Crystal	Symmetry	System	measured	Method	Remark	Result
GaInTe$_2$	-	two-dimensional (2D) nanosheet	-	DFT-PBE	-	mean distance to the nearest neighbour 2.682 Å; height between the outermost atoms 5.352 Å; lattice constant a 4.253 Å; lattice constant b 7.386 Å; mean distance from the Te site to its 3 nearest neighbours 2.798 Å
Ge$_2$IrNi$_3$Si$_2$	No. 6	under biaxial strain of +3% in the (100) plane	-	DFT-PBEsol	-	volume 13.6 Å³ per atom
titanium(IV) oxide-B	-	uniaxial strain ε = +2.4% along [001]	unstrained TiO2 (P42/mnm): volume = 10.39 Å³/atom (diffraction)	DFT-PBE	-	volume 12.3 Å³ per atom
YTaO$_4$ (yttrium orthotantalate)	No. 65	-	YTaO4 (M fergusonite (monoclinic)): highest zone-centre phonon = 825 cm⁻¹ (Raman-active modes only, Raman spectroscopy)	DFT-PBEsol	without LO-TO splitting	highest zone-center phonon 803 cm⁻¹